formula	symmetry	theory	average volume per atom [Å³/atom]	experiment
Zr₃CoGe₃	C2/m	DFT-r2SCAN	17.4	-
Ca₄BiAsBr₂	P2/m	r2SCAN+rVV10	30.1	-
Rb₃CeTb₂S₆	C2/m	r2SCAN+rVV10	28.0	-
CuAu₅Zn₄	P4/mmm	DFT-r2SCAN	15.4	-
B₃N₃Cl₆	R3	r2SCAN+rVV10	18.2	-
MnPd₅Au₂	I4/mmm	DFT-r2SCAN	15.5	-
CaHf₂Rh₃	P4/mmm	DFT-r2SCAN	18.4	-
Cu2SBr2	C2/m	DFT-r2SCAN	23.6	-
Ca₂Rh₃IrSi₄	P4̄m2	DFT-r2SCAN	16.6	-
V(PO₄)(OH)	C2/c	r2SCAN+U	10.2	-
AuCr(SO₄)₂	C2/m	r2SCAN+U	14.2	-
CsMgCrF₆	P312	r2SCAN+U	17.3	-
Rb2Ag2PuS4	C2/m	r2SCAN+rVV10	25.0	-
La₃Ag₂Au	P4/mmm	DFT-r2SCAN	27.5	-
Cs₂KYBr₆	P2₁/c	r2SCAN+rVV10	38.8	-
SrAg₄Sn₂	P4₂/mnm	DFT-r2SCAN	22.8	-
La₂Pd₃AlSi₄	P4̄m2	DFT-r2SCAN	18.5	-
Sr2InNbO6	C2/m	DFT-r2SCAN	13.4	Sr2InNbO6 (P21/c): volume = 13.35 Å³/atom (diffraction)
ZrNb₂	P6₃/mmc	DFT-r2SCAN	20.0	-
MgAg8Au2	C2/m	DFT-r2SCAN	17.4	-
calcium chromate(V)	C2	r2SCAN+U	12.5	-
Zr₅CuGe₃	P6₃/mcm	DFT-r2SCAN	18.7	-
RbMnSbSe₃	Cmc2₁	r2SCAN+rVV10	29.0	-
Mg₃RhAu₂In₃	P6̄2m	DFT-r2SCAN	19.3	-
NbRuPt2	P4/mmm	DFT-r2SCAN	15.1	-
Pt₃Cu₂Zn₄	C2/m	DFT-r2SCAN	13.7	-
LaYAl₆	R3m	DFT-r2SCAN	20.8	-
K₃InNp₂S₆	C2/m	r2SCAN+rVV10	26.1	-
BaRh₆Ge₄	P6̄m2	DFT-r2SCAN	16.1	-
CsCl-type HoHg	-	DFT-r2SCAN	24.7	volume = 24.23 Å³/atom (diffraction)
Cs2KSb	P63/mmc	r2SCAN+rVV10	49.3	-
Nb2O5	P-1	DFT-r2SCAN	13.7	Nb2O5 (C2/c): volume = 11.91 Å³/atom (diffraction)